Within LAK, tetragonal Ti₂ZnAl in I4/mmm is found to have a mean atomic volume of 16.2 Å3/atom.
Within PET-MAD-S 1.6 (machine-learned potential), tetragonal In₂GaAsSb₂ in P-4m2 (at 4 GPa) is found to have a mean atomic volume of 28.6 Å3/atom.
Within HSE06, Rb2AuCuTe2 in C2/m is found to have a mean atomic volume of 40.7 Å3/atom.
Hf4Ge4Se3S in I4mm was studied in LDA, where its mean atomic volume equals 17.5 Å3/atom.
Within BEEF-vdW, PtAu3 in P4/mmm is found to have a mean atomic volume of 17.9 Å3/atom.
Within PBEsol, orthorhombic MgHN in Ama2 is found to have a mean atomic volume of 9.5 Å3/atom. When MgHN (P6/m) is measured, the volume is 11.87 Å³/atom (300 K, diffraction).
Within PBEsol, IrSbP in P21/c (-1.5% biaxial strain in the (001) plane) is found to have a mean atomic volume of 18.0 Å3/atom.
tetragonal ZnTl₂Se₄ in P-42m was studied in HSE06, where its mean atomic volume equals 28.6 Å3/atom.
Within PET-MAD-S 1.6 (machine-learned potential), monoclinic Mg₃Zn₃S₂Te₃Se in Cm is found to have a mean atomic volume of 26.3 Å3/atom.
trigonal K₃HCl₂ in P-3m1 (-0.75% uniaxial strain along [11-20]) was studied in r²SCAN, where its mean atomic volume equals 28.5 Å3/atom.
Within optB86b-vdW, rhombohedral Hf₂NbN₂ in R-3m is found to have a mean atomic volume of 13.4 Å3/atom.
hexagonal SnMgSe₂ in P6₃mc was studied in r2SCAN+rVV10, where its mean atomic volume equals 28.1 Å3/atom.
Within rVV10, tetragonal ZrTa₃Si₄Te₄ in I4mm is found to have a mean atomic volume of 22.1 Å3/atom.
Within PET-MAD-S 1.6 (machine-learned potential), orthorhombic ordered Na₀.₈Cs₀.₂I in Immm is found to have a mean atomic volume of 38.6 Å3/atom.
Within r2SCAN+rVV10, orthorhombic CoSiO₃ in Pmma is found to have a mean atomic volume of 11.0 Å3/atom. As measured, CoSiO3 (Pbca) has a volume of 10.62 Å³/atom (diffraction).
orthorhombic ordered InP₀.₆Sb₀.₄ in Imm2 was studied in PET-OMAD-S (machine-learned potential), where its mean atomic volume equals 28.7 Å3/atom.